Calculated properties

According to DFT (LDA), AlB2 (space group P6/mmm) (+2.25% biaxial strain in the (10-10) plane) (remark: without LO-TO splitting) has a highest-frequency Γ mode without LO–TO splitting of 992 cm^-1. In experiments on unstrained AlB2 (hexagonal AlB2-type, P6/mmm), the highest zone-centre phonon is 980 cm⁻¹ (Raman scattering).

According to MEAM (force field), MnFe2Ni2 (space group P4/mmm) (remark: without LO-TO splitting) has a highest-frequency Γ mode without LO–TO splitting of 265 cm^-1.

At the PET-OMat-S (machine-learned potential) level, Mg3 Se1 Te2 (space group No. 21) (remark: without LO-TO splitting) shows a highest-frequency Γ mode without LO–TO splitting of 302 cm^-1.

According to GFN1-xTB (tight binding), Mo1 Pt1 S4 (space group No. 187) (remark: doubtful: it relaxed to a cell whose proportions differ from the given one's by over 8%; without LO-TO splitting) has a highest-frequency Γ mode without LO–TO splitting of 353 cm^-1.